- tetragonal intermetallic La2Pd9Bi (P4/mmm): DFT (r2SCAN) resistivity times mean free path along worst axis 53.1 ×10⁻¹⁶ Ω m²
- LaOsGe3 (I4mm): DFT (r2SCAN) interband ε2 (0.5 eV) 9.1, interband ε2 (0.75 eV) 17, interband ε2 (1 eV) 30, interband ε2 (1.25 eV) 23, interband ε2 (1.5 eV) 19, interband ε2 (2 eV) 28
- YBr (R-3m): r2SCAN+rVV10 net moment 0.00 μB/atom
- δ-YH2 (Fm-3m): DFT (r2SCAN) shear modulus 58.3 GPa, Young's modulus 142 GPa, Poisson ratio 0.22, density 4.29 g/cm³, hydrostatic bulk modulus 85.2 GPa, universal anisotropy index 0.48; vs experimental value: shear modulus = 56.6 GPa (polycrystal, resonant ultrasound spectroscopy), Young's modulus = 139 GPa (polycrystal, resonant ultrasound spectroscopy), density = 4.29 g/cm³ (fcc), bulk modulus = 86.4 GPa